Simulation summary

Crystal; Space group; System; Method; Remark; net magnetization [μB/atom]; observed
Co₃PtPd₂; -; (100)-oriented slab, thickness t ≈ 11 Å (ordered-cell indices), Ir substitution at the outermost Pd sites; r2SCAN meta-GGA; -; 1.28; -
CsCrTe₂ (112̄0); R3̄m, No. 166; 8.3 Å slab; DFT-LDA; -; 0.75; -
Y₂CoZn; P4/mmm, No. 123; -; GGA-PBEsol; -; 0.11; -
MoB; -; (100)-oriented slab, ≈8 Å thick, Mo → Fe substitution at the outermost Mo sites; GGA-PBEsol; -; 0.37; -
Cr2Pt6B; -; (111) film, about 14 Å thick (on the ordered crystal's own axes), with Mo for the outermost Cr; r2SCAN meta-GGA; -; 0.70; -
K₂Ni₃S₄ (010); Fddd, No. 70; 5.0 Å slab; HSE06 hybrid DFT; -; 0.22; -
Ca₂MnO₄; -; (010)-oriented slab, thickness t ≈ 14 Å (ordered-cell indices), Pb substitution at the outermost Ca sites; HSEsol; -; 0.43; -
NiCu₃ (112̄0); P6̄m2, No. 187; 5.0 Å slab; HSE06 hybrid DFT; doubtful: the cells may be in different spin or electronic states, so their differences needn't come from the stated change; 0.26; -
CaIrO3-type NaCoF₃ (110); -; 11.4 Å slab; GGA-PBEsol; doubtful: the cell isn't fully relaxed; 0.60; -
Pd₂Ni (001); I4/mmm, No. 139; 10.9 Å slab; GGA-PBEsol; -; 0.51; -
MnCo₂Fe₃; P3̄m1, No. 164; -; DFT-LDA; -; 1.89; -
Cr₄SnS₈ (001); F4̄3m, No. 216; 5.0 Å slab; GGA-PBEsol; -; 0.88; -
CoSeBr; Pmmn; sheet, 1 layer; DFT-LDA; -; 0.00; -
Fe₄Co₃; I4/mmm, No. 139; -; GGA-PBEsol; -; 2.26; -
FePt4Pd; P4/mmm; -; OFR2; -; 0.61; -
VRuCoGa; P4mm, No. 99; -; MVS; -; 0.30; VRuCoGa (alloy, Pm-3m): saturation moment per atom 0.21 μB (5 K, VSM magnetisation isotherm up to 40 kOe)
TiTaO₄ (001); P2/c, No. 13; 10.0 Å slab; r2SCAN+rVV10; -; 0.17; -
Co₂Ge₃O₈ (110); C2/m, No. 12; 14.7 Å slab; HSE12s; -; 0.46; -
V₄Ru₄Ir₅ (100); I4/m, No. 87; 4.8 Å slab; GGA-PBEsol; -; 0.08; -
Mn₂Fe₅Co (100); I4mm, No. 107; 5.9 Å slab; GGA-PBEsol; -; 1.98; -
FePt₂Mn; Cmmm, No. 65; -; DFT-LDA; -; 1.85; -
SrCo₂O₃; Cmmm, No. 65; -; GGA-PBEsol; doubtful: it relaxed to a cell whose proportions differ from the given one's by over 8%; 0.51; -
Fe2PdAl2B2; Cmmm; -; r2SCAN+rVV10; -; 0.44; -
Fe₆PdNi₅ (010); Cmmm, No. 65; 15.9 Å slab; GGA-PBEsol; -; 1.66; -